Computed values

formula	space group	experimental value	method	average volume per atom [Å^3/atom]
lithium gallium diselenide	P41212, No. 92	LiGaSe2 (Pna21): volume = 22.98 Å³/atom (diffraction)	r2SCAN+rVV10	23.9
NaGaTaN3	P63mc	-	r2SCAN meta-GGA	11.8